Computed values

Within r2SCAN, tetragonal PaRu2Ga (space group P4/mmm) is found to have an average volume per atom of 16.6 Å³/atom.
Within r2SCAN, at 300 K with vibrations, orthorhombic Zn3V2O8 (space group Cmce) is found to have a r2SCAN volume at 300 K including vibrational effects of 11.22 Å³/atom.
PdBi (space group P63/mmc) was studied in PBEsol, where its resistivity ρ at 300 K equals 11.3 μΩ-cm.
rhombohedral LiCaF3 (space group R3c) was studied in r2SCAN, where its volumetric mass density equals 3.02 g/cm3 and its cohesive energy E_c equals 5.00 eV/atom.
monoclinic RbKLuF5 (space group C2/m) was studied in HSE06, where its computed direct gap E_g^dir equals 8.54 eV.
orthorhombic YbPdSn2 (space group Cmcm) was studied in r2SCAN, where its lowest principal resistivity ρ_min at 300 K (phonon scattering only) equals 20.08 μΩ-cm, its ρ_max/ρ_min over crystal directions equals 1.14, its phonon-limited resistivity at 77 K from the Ziman formula (r2SCAN) equals 4.64 μΩ-cm, its r2SCAN relative temperature coefficient of the electron-phonon resistivity, d(ln ρ)/dT, at 300 K equals 0.343 % per K, its electron transport lifetime τ_tr at 300 K (Drude model, r2SCAN) equals 14.5 fs and its r2SCAN plasma frequency equals 3.96 eV.
trigonal Li2TaN2 (space group P-3m1) was studied in r2SCAN+rVV10, where its computed band gap equals 0.00 eV.
rhombohedral NaNbWO6 (space group R3) was studied in HSE06, where its computed direct gap E_g^dir equals 3.74 eV.
tetragonal LiSr2SbO (space group P4/mmm) was studied in r2SCAN, where its computed direct gap E_g^dir equals 0.36 eV.
monoclinic double perovskite Sr2CrSbO6 (space group C2/m) was studied in r2SCAN+U, where its volumetric mass density equals 6.03 g/cm3 and its formation energy with respect to competing phases equals -49 meV atom⁻¹.
Within vdW-DF-cx, tetragonal SrPbS2 (space group P4/mmm) is found to have an average volume per atom of 26.4 Å³/atom.
Na7P5O16 (space group P1) was studied in r2SCAN+rVV10, where its min ω_opt(Γ) equals 53 cm-1 and its max. Gamma-point phonon frequency (incl. LO/TO splitting) equals 1318 cm-1.
Within r2SCAN, ZnV2O6 (space group R3) is found to have a net spin moment of 0.00 μB per atom.
orthorhombic Sr2TlN (space group Cmcm) was studied in HSE06 with spin-orbit coupling, where its energy gap E_g from HSE06 with spin-orbit interaction equals 0.00 eV.
As measured, PbIF (P4/nmm) has a volume of 26.33 Å³/atom (293 K, diffraction). Within r2SCAN+rVV10, matlockite-type PbIF is found to have an average volume per atom of 26.3 Å³/atom.
Within r2SCAN, orthorhombic Ca3IrC4 (space group Immm) is found to have a net spin moment of 0.00 μB per atom.